DFT results

r²SCAN gives Cu2Mg2O3 in Pm a volume of 10.0 Å³ per atom.
r2SCAN+rVV10 predicts that In3ScS6 in P2_1/m has a volume of 22.9 Å³ per atom.
HSE06 gives germanium (Ge) in P4_32_12 a volume of 20.8 Å³ per atom. As measured, it has a volume of 20.45 Å³/atom (diffraction).
r2SCAN+rVV10 gives Cu2SiO6Se in P2_1/c a volume of 12.1 Å³ per atom.
r²SCAN predicts that CoVLiGe in F-43m has a volume of 11.8 Å³ per atom.
r2SCAN+U gives Ni2Al2O5 in P-1 a volume of 9.4 Å³ per atom.
r²SCAN predicts that HfInAuO5 in R3m has a volume of 12.4 Å³ per atom.
r²SCAN predicts that TiMn3N3 in P4/mmm has a volume of 10.2 Å³ per atom.
r2SCAN+rVV10 predicts that Au2CuGeP2 in R-3m has a volume of 20.1 Å³ per atom.
r²SCAN predicts that AlMn4Ti4H2 in Cmcm has a volume of 12.6 Å³ per atom.
r²SCAN predicts that orthorhombic CuSrO2 has a volume of 14.2 Å³ per atom.
r2SCAN+rVV10 predicts that YMoSe3 in P-1 has a volume of 23.9 Å³ per atom.
PBEsol gives MnVLu2C3 in Cm a volume of 12.5 Å³ per atom.
r2SCAN+rVV10 predicts that Cs2SbH in P4/nmm has a volume of 46.6 Å³ per atom.
r2SCAN+rVV10 predicts that RhAu3Sb2 in P21/m has a volume of 19.9 Å³ per atom.
r2SCAN+rVV10 gives Pb3Sn2GeTe6 in P-3m1 a volume of 32.0 Å³ per atom.
r²SCAN gives Cu3TaO4 in P-62m a volume of 12.6 Å³ per atom.
r²SCAN gives TaZn2Y2N5 in Pm a volume of 13.3 Å³ per atom.
r2SCAN+rVV10 predicts that YRuO6Cl in P-1 has a volume of 16.4 Å³ per atom.
r²SCAN gives ZrCa3O5 in P3 a volume of 13.8 Å³ per atom.
r²SCAN predicts that TlAgCd2O4 in P4/mmm has a volume of 13.4 Å³ per atom.
r2SCAN+U gives Cu2CaO3 in C2/c a volume of 11.5 Å³ per atom.
r²SCAN gives Cr7N in P4/mmm a volume of 13.5 Å³ per atom.
r²SCAN gives Al2NdLaO6 in P4/nbm a volume of 10.8 Å³ per atom.